hexagonal diamond Sn (space group P6₃/mmc), -3% biaxial strain in the (11-20) plane, other dimensions held | GFN1-xTB (tight binding) (remark: without LO-TO splitting) | highest phonon wavenumber at q = 0 (without LO–TO splitting) 240 cm^-1; vs experimental value: unstrained Sn (β-Sn, I41/amd): highest zone-centre phonon 132.5 cm⁻¹ (Γ5 mode, neutron scattering)
Ag3Ga3S2Se4, sheet, on the lattice of In3Ga3S2Se4 | PBE (remark: doubtful) | work function φ 4.85 eV
GaAlP₂ (space group Cm) | MACE-MPA-0 (machine-learned potential) | heat of formation -0.53 eV/atom
InAlO₃ (space group P6₃/mmc) | GW (G0W0 from PBE) | computed bandgap energy 4.10 eV
ScV₂N₂Cl (space group P6̄m2) | PBEsol | mean atomic volume 11.9 Å3/atom
LuPdZnAl (space group F-43m) | PW91 | bulk modulus 108 GPa
TaIr₃O₈ (space group Cmmm) | PET-OMat-S (machine-learned potential) | polycrystalline shear modulus in the Voigt-Reuss-Hill approximation 88.83 GPa | polycrystalline Young's modulus (Hill) 238.3 GPa
Ag3SI (space group R3) | PBE | lattice constant a 6.968 angstrom | lattice constant c 8.592 angstrom | mass density 6.654 g/cm3 | mean nearest-neighbour (NN) spacing 2.657 angstrom; vs experimental value: a = 6.904, c = 8.456 Å (diffraction); Ag3SI (β, Pm-3m): density 6.86 g/cm³ (single crystal, measured density)
Sn₂GeSiO₆ (space group R3) | PBEsol | electron effective mass 0.88 m₀
wurtzite SiGe (space group P63mc), -2.4% uniaxial strain along [0001] | Tersoff (force field) | lowest optical phonon frequency at Γ (imaginary shown as negative) 120.6 cm^-1
In₄AlBN₆ (space group P3m1), at 8 GPa | PBEsol | (V − V0)/V0 -4.704 %
MnFe₂Pd₄Ni₅ (space group P4mm), -3.6% biaxial strain in the (110) plane, other dimensions held | PBEsol | mean nearest-neighbour (NN) spacing 2.458 angstrom | minimum distance from Fe to its nearest neighbors 2.365 angstrom | maximum distance from Fe to its first-shell neighbors 2.624 angstrom
Fe₅Co₃ (space group Im3̄m), -3% biaxial strain in the (111) plane | PBEsol | net magnetization 2.25 μ_B/atom
SnHgSeTe (space group Pmm2), -2% uniaxial strain along [001] | SCAN | density of electronic states g(E) within roughly 0.2 eV on either side of the Fermi level 0.208 states/eV per atom | average vF 7.281 10⁵ m/s
BaSr2Ge3O9 (space group P4/mmm), +3% biaxial strain in the (110) plane | r²SCAN | density of electronic states g(E) within roughly 0.4 eV on either side of the Fermi level 0.164 states/eV per atom | total energy per atom referenced to zero strain 23.97 meV/atom | average in-plane stress (σxx + σyy)/2 (tensile > 0) 10.96 GPa
AuInS₂ (space group C2/m) | MACE-MPA-0 (machine-learned potential) | mean atomic volume 21.3 Å3/atom
La4NiO7 (space group C2/m) | PBE+U | net magnetization 0.00 μ_B/atom
CdZn₅S₆ (space group Cm), +2.4% biaxial strain in the (100) plane, other dimensions held | PBE | computed minimum vertical band gap 1.581 eV
GaP (space group Pa-3), on the lattice of GaAs | PET-OMAD-S (machine-learned potential) (remark: without LO-TO splitting) | highest phonon wavenumber at q = 0 (without LO–TO splitting) 321 cm^-1; vs experimental value: unstrained GaP (zincblende, F-43m): highest zone-centre phonon 365 cm⁻¹ (quoted experimental phonon frequency)
Y2TlP3 (space group P-6m2) | PBEsol | mean atomic volume 22.6 Å3/atom
Y₃AlN₄ (space group Pm) | PBEsol | polycrystalline transverse sound velocity 2.942 km s⁻¹ | Debye temperature (elastic) 396.7 K
CaMnSSe (space group R3m) | AM05 (remark: not the ground state; doubtful: the gap is so narrow that the bands may be crossed or inverted) | computed bandgap energy 0.14 eV
antifluorite Na₂S, -0.8% biaxial strain in the (001) plane | RPBE (remark: without LO-TO splitting) | highest phonon wavenumber at q = 0 (without LO–TO splitting) 196 cm^-1
Y₃Sc₂InN₆ (space group P3m1) | r²SCAN+SOC (remark: doubtful: it includes the strain energy of another functional's geometry) | heat of formation -1.66 eV/atom
Li₃Co₄O₄F₃ (space group I4/mmm), -2% biaxial strain in the (001) plane | PET-OMat-S (machine-learned potential) | total energy per atom referenced to zero strain 6.016 meV/atom | average in-plane stress (σxx + σyy)/2 (tensile > 0) -5.342 GPa
Lu₂InGaO₆ (space group P6̄m2) | MACE-MPA-0 (machine-learned potential) | polycrystalline shear modulus in the Voigt-Reuss-Hill approximation 66.94 GPa | polycrystalline Young's modulus (Hill) 176.0 GPa | elastic tensor component C11 242.9 GPa | elastic tensor component C12 126.4 GPa | elastic tensor component C13 118.3 GPa | elastic tensor component C33 217.9 GPa
K₃TaNb₂O₉ (space group Cm), +2% biaxial strain in the (001) plane | PBE | electron effective mass 0.51 m₀
TaAs (space group Fm3̄m) | PBEsol | bulk modulus 171 GPa
HfNbC2 (space group P4/mmm) | MACE-MPA-0 (machine-learned potential) (remark: without LO-TO splitting) | highest phonon wavenumber at q = 0 (without LO–TO splitting) 589 cm^-1
BaCaTi₂O₆ (space group Fm3̄m), +2% biaxial strain in the (110) plane | rigid-ion Morse (force field) | lowest optical phonon frequency at Γ (imaginary shown as negative) 50.30 cm^-1
LaYHf₂O₇ (space group Imma), +1% biaxial strain in the (100) plane, other dimensions held | PBEsol | hole effective mass (harmonic mean over directions) 0.728 m₀ | average in-plane stress (σxx + σyy)/2 (tensile > 0) 4.146 GPa
ZrCrN₂ (space group P4/mmm), on the lattice of ZrTiN2 | PW91 | density of electronic states g(E) within roughly 0.2 eV on either side of the Fermi level 0.356 states/eV per atom | average vF 5.740 10⁵ m/s | spin polarisation in the vicinity of the Fermi level 19.49 % | maximum site-projected spin moment 2.617 Bohr magnetons